Computed values

[PBEsol] monoclinic Zr₃Ga₇ [C2/m]: average volume per atom = 17.1 Å³/atom
[PBEsol] orthorhombic Co₃Ni₅ [Cmmm]: average volume per atom = 10.4 Å³/atom
[PBEsol] cubic HfTaIr₆ [Fm-3m]: average volume per atom = 14.8 Å³/atom
[vdW-DF2] wurtzite mercury(II) selenide: average volume per atom = 31.9 Å³/atom [measured: HgSe (F-43m): volume = 28.15 Å³/atom (diffraction)]
[PBEsol] trigonal MgZn₅Se₄Te₂ [P31m]: average volume per atom = 24.8 Å³/atom
[r2SCAN] Ag2GeTe3 [Cm]: average volume per atom = 31.3 Å³/atom
[HSE06] monoclinic MgY₂Zn₂Cd₂ [C2/m]: average volume per atom = 22.5 Å³/atom
[r2SCAN] monoclinic KRb₃Te₂Br₈I₄ [Pm]: average volume per atom = 39.0 Å³/atom